Benchmark for V2O5 (C2/m)

Volume
- calculated, r2SCAN: 12.75 Å³/atom
- calculated, r²SCAN+U: 12.78 Å³/atom
- calculated, LDA: 11.07 Å³/atom
- calculated, HSE06: 13.81 Å³/atom
- calculated, PET-MAD-S 1.6+D3(BJ) (machine-learned potential): 12.53 Å³/atom
- calculated, PBEsol: 12.52 Å³/atom
- calculated, r²SCAN+D4: 12.48 Å³/atom
- calculated, HSE06+D3: 13.06 Å³/atom
- calculated, PBE+D3(BJ): 11.85 Å³/atom
- calculated, PET-OMAD-S (machine-learned potential): 12.81 Å³/atom
- calculated, r²SCAN+rVV10: 12.34 Å³/atom
- calculated, r²SCAN+U+rVV10: 11.02 Å³/atom
- calculated, r²SCAN+D3(BJ): 12.45 Å³/atom
- calculated, PET-OMAD-S+D3(BJ) (machine-learned potential): 11.14 Å³/atom
- measured: 12.42 Å³/atom (diffraction)